Computed values

We ran DFT-r2SCAN on the (010) surface of Pr2Sn3Bi (Cmmm) (remark: on the second side of (010), with the saddle 0.11 eV below the gas) and found that its r2SCAN activation energy for CO2 dissociation from the gas phase is 0.00 eV.
We ran the study of a defect in HSE06 (with r2SCAN's lattice and size correction) on an interstitial Fe atom in InAl2P3 (Cc) and found that its depth of the defect donor level from the conduction band edge (HSE06 hybrid functional) is 0.30 eV and its deepest defect level from the nearest band edge (HSE06) is 0.69 eV.
When the (110) Sc2GaGe surface (Amm2) is calculated with DFT-r2SCAN, the work function φ is 4.08 eV.
When Cd7P10 (Fdd2) is calculated with DFT-r2SCAN, the theoretical density is 4.90 g/cm³, the energy relative to competing phases is 21 meV atom⁻¹ and the crystal binding energy relative to isolated atoms is 2.60 eV per atom.
We ran DFT-r2SCAN on LuYIr8B8 (P-4m2) and found that its calculated electronic band gap is 0.00 eV.
We ran DFT-r2SCAN on monoclinic Ba2BiTaO6 and found that its elongation of the Wulff polyhedron is 1.15, its flatness of the minimum-surface-energy crystal shape is 1.187, its area fraction of the dominant facet family in the Wulff shape is 44 %, its Wulff-shape surface energy Σγ_hkl A_hkl/ΣA_hkl is 0.64 J/m^2, its formation energy of a 5 nm nanoparticle is -2.685 eV per atom and its sphericity of the equilibrium crystal shape is 0.89.
When Ta4AlC3 (P63/mmc) is calculated with DFT-r2SCAN, the total magnetic moment per atom is 0.00 Bohr magnetons per atom.
When Fe3Co4 (I4/mmm) is calculated with DFT-r2SCAN, the total magnetic moment per atom is 2.28 Bohr magnetons per atom.
We ran DFT-r2SCAN on the (116) Li3MnGa4 surface (I4/mmm) (remark: perhaps lowered by a distortion) and found that its specific surface energy is 0.75 J/m^2.
When Ag16BiMg7O32 (I-4) is calculated with DFT-r2SCAN, the theoretical density is 6.65 g/cm³, the energy relative to competing phases is 83 meV atom⁻¹, the crystal binding energy relative to isolated atoms is 3.50 eV per atom and the electronic DOS g(E_F) is 0.15 per eV per atom.
When La2Zr2O7 (Fd-3m) is calculated with DFT-HSE06, the enthalpy of formation is -3.65 eV per atom. When it is measured, the formation enthalpy is -4102 kJ/mol (powder, 298 K, high-temperature oxide melt drop solution calorimetry).
We ran r2SCAN+rVV10 on the (112) surface of Th2In (I4/mcm) and found that its work function φ is 3.50 eV.
When Ba7MgNb16O48 (Fmm2) is calculated with r2SCANh, the V/N is 13.9 Å³ per atom.
When the (110) ScMg2Ag surface (F-43m) is calculated with DFT-r2SCAN, the specific surface energy is 1.05 J/m^2.
We ran r2SCAN+U+rVV10 on the (10-13) Ni7SnO16 surface (P-3m1) (without spin polarization) (remark: may be polar) and found that its specific surface energy is 1.19 J/m^2.
When the (100) surface of Sr2Hf3O8 (C2/m) is calculated with r2SCAN+rVV10, the specific surface energy is 0.97 J/m^2.
When TiMoIr6 (Fm-3m) is calculated with DFT-r2SCAN, the total magnetic moment per atom is 0.00 Bohr magnetons per atom.
We ran DFT-r2SCAN on BaTm2ZnO5 (Pnma) and found that its ε_∞ (r2SCAN) is 4.17.
When Mn5Rh (Cmmm) is calculated with DFT-r2SCAN, the V/N is 14.2 Å³ per atom.
We ran the study of a defect (r2SCAN, along one configuration coordinate) on a substitutional Mg impurity at the Hf site in monoclinic HfO2 and found that its defect emission linewidth (FWHM) at room temperature is 0.69 eV and its total Huang-Rhys (HR) factor of the defect centre is 24.9.
When tetragonal AgInS2 is calculated with HSE06+D3, the calculated electronic band gap is 1.56 eV. Measurements on it find a band gap of 1.9 eV (chalcopyrite, 298 K, low-temperature form).
We ran r2SCAN+rVV10 on CuNiCoS4 (Imma) and found that its V/N is 15.0 Å³ per atom.
We ran DFT-r2SCAN on Mn5Ir2 (C2/m) and found that its enthalpy of formation is -0.36 eV per atom.
When the (001) Dy5Zn3 surface (I4/mcm) is calculated with DFT-r2SCAN, the work function φ is 3.86 eV.